{"compound": "rocksalt BaPo", "system": "(100) slab", "method": "r²SCAN+rVV10", "ionization energy [eV]": 4.39}
{"compound": "orthorhombic Rb₂TiO₃", "space_group": "Cmce", "method": "DFT-r2SCAN", "electron Fröhlich coupling constant α": 7.73, "clamped-ion dielectric constant ε∞ for polaron modeling": 2.85, "static dielectric constant ε0 in the Fröhlich polaron model": 7.8, "average LO phonon energy [meV]": 38}
{"compound": "tetragonal Pr₂CuAg", "space_group": "P4/mmm", "method": "DFT-r2SCAN", "calculated density [g/cm³]": 7.51, "energy above the convex hull of competing phases [meV/atom]": 34, "electronic density of states at the Fermi level N(EF) [per eV per atom]": 0.81}
{"compound": "Ta5Al3B", "space_group": "P63/mcm", "system": "(10-10) surface", "method": "PET-MAD, on structures that it relaxed and DFT didn't", "remark": "on (10−10), with the saddle 0.21 eV below the gas", "dissociative adsorption barrier of gas-phase H₂O (MLIP, on MLIP-relaxed structures) [eV]": 0.00}
{"compound": "rhombohedral Zr₂Be₁₇", "space_group": "R-3m", "method": "r²SCAN+rVV10", "bulk modulus [GPa]": 131}
{"compound": "antiperovskite Co₃ZnC", "system": "(100) slab", "method": "DFT-r2SCAN", "remark": "on the CoZn side of (100), N next to Co and Zn, H to Co", "EFS(NH₃ dissociation, adjacent fragments, r²SCAN) [eV]": -1.04}
{"compound": "TiNbSn", "space_group": "Cmcm", "method": "DFT-r2SCAN", "max. atomic moment [μ_B]": 0.47, "μ_0M_s [T]": 0.00, "absolute spin polarisation at the Fermi level [%]": 0.00, "E(lowest non-FM order) − E(FM) [meV per magnetic atom]": -7}
{"compound": "orthorhombic ThHf₂N₄", "space_group": "Cmcm", "method": "r²SCANh", "calculated minimum direct band gap [eV]": 0.98, "calculated density [g/cm³]": 11.55, "energy above the convex hull of competing phases [meV/atom]": -38}
{"compound": "alpha-Fe₂O₃", "system": "(01-12) slab, on: anion", "method": "r²SCAN+U", "E_ads(H) on an anion [eV]": -0.77}
{"compound": "monoclinic NaAl(AsO₄)F", "space_group": "C2/c", "method": "DFT-HSE06", "calculated energy band gap [eV]": 6.08}
{"compound": "orthorhombic Cu₃Sn", "space_group": "Cmcm", "method": "DFT-r2SCAN", "volume [Å^3/atom]": 14.0, "experimental value": "volume = 14.29 Å³/atom (293 K, diffraction)"}
{"compound": "rhombohedral La₃IrCd₃", "space_group": "R-3", "system": "(41-50) slab", "method": "DFT-r2SCAN", "work function φ [eV]": 3.01}